Computed values

orthorhombic Mg2Cu [Fddd] by DFT-r2SCAN → E_f -0.1 eV per atom; vs experiment: formation enthalpy = -29 kJ/mol (by calorimetry)
monoclinic Zr3Ti2VC6 [C2/m] by PET-OMAD-S (machine-learned potential) → E_f -0.8 eV per atom
trigonal potassium tellurate(IV) [P-3] by MS2 (remark: doubtful: it includes the strain energy of another functional's geometry) → E_f -1.6 eV per atom
monoclinic ordered Sb2S1.5Se1.5 [Pm] by PET-MAD-S 1.6+D3(BJ) (machine-learned potential) → E_f -0.3 eV per atom
monoclinic HfSn2S5Se [Cm] by rev-vdW-DF2 (remark: doubtful: it includes the strain energy of another functional's geometry) → E_f -0.8 eV per atom
monoclinic MoSTe [Cm], isolated sheet, 1-layer slab by PBE+D3(BJ) → E_f -0.5 eV per atom
monoclinic Hf2MoWO10 [Cm] by DFT-PBE → E_f -2.6 eV per atom
Fe2TeSe3 [Pm] by DFT-r2SCAN → E_f -0.2 eV per atom